Computed values

Compound & Symmetry & Case & Method & Remark & Result & measured \\
\hline
indium gallium nitride InGaN2 & P4/mmm & at 10 GPa & TPSS & - & average volume per atom 11 Å^3/atom & - \\
TiMoS3Se & P3m1 & - & LDA & - & average volume per atom 18 Å^3/atom & - \\
defect chalcopyrite CdAl2S4 & I-4 & +1% biaxial strain in the (110) plane & PBEsol & - & energy difference ΔE with respect to the unstrained lattice 1.006 meV per atom; ⟨σ∥⟩ (tension positive) 0.826 GPa & - \\
Li2O (lithium oxide) & Fm-3m & +3.6% biaxial strain in the (110) plane & PBE & - & calculated energy gap 4.8 eV & unstrained Li2O (Fm-3m): band gap = 8.0 eV \\
sodium lanthanum manganese oxide NaLa4MnO8 & Cmmm & - & PBE+U & - & net spin moment 0.0 μB/atom & - \\
indium aluminum nitride InAlN2 & R3m & - & PBE & - & average volume per atom 13 Å^3/atom & - \\
Hf2Fe2In & P4/mbm & - & PBE & - & average volume per atom 17 Å^3/atom & - \\
Al4P2AsSb & Cm & - & SCAN & doubtful & electron effective mass m* 0.33 m_e & - \\
tantalum tungsten molybdenum phosphide TaWMo4P6 & Pmm2 & +0.8% biaxial strain in the (010) plane & PET-MAD-S 1.6 (machine-learned potential) & - & energy difference ΔE with respect to the unstrained lattice 1.975 meV per atom; ⟨σ∥⟩ (tension positive) 2.629 GPa & - \\
β-cobalt aluminide & - & - & PET-OMat-S (machine-learned potential) & - & GH 101.8 GPa; Young's modulus (Voigt–Reuss–Hill average) 256.0 GPa; single-crystal elastic constant C11 260.2 GPa; single-crystal elastic constant C12 133.9 GPa; single-crystal elastic constant C44 140.2 GPa & Young's modulus = 300 GPa \\
FeOCl (iron oxychloride) & - & 2D sheet & PBEsol & not the ground state & vacuum work function 6.3 eV & - \\
fluorite-type nickel disilicide & - & +1% uniaxial strain along [111] & PBEsol & - & calculated energy gap 0.0 eV & - \\
SiGe & Pmm2 & - & GFN1-xTB (tight binding) & - & lowest zone-center optical phonon frequency (negative if imaginary) 61.24 cm-1 & - \\
w-BN & P63mc & - & PBEsol & doubtful: it includes the strain energy of another functional's geometry & ΔE (vs. P63/mmc phase) -18.26 meV per atom & - \\
scandium indium aluminum nitride Sc3In3AlN7 & Cm & +3% biaxial strain in the (001) plane, other dimensions held & PBEsol & - & electron effective mass m* 0.18 m_e & - \\
CsMnI3 (cesium manganese iodide) & P6_3/mmc & +3% biaxial strain in the (0001) plane & PBE & - & average volume per atom 45 Å^3/atom & unstrained CsMnI3 (P63/mmc): volume = 40.42 Å³/atom (diffraction) \\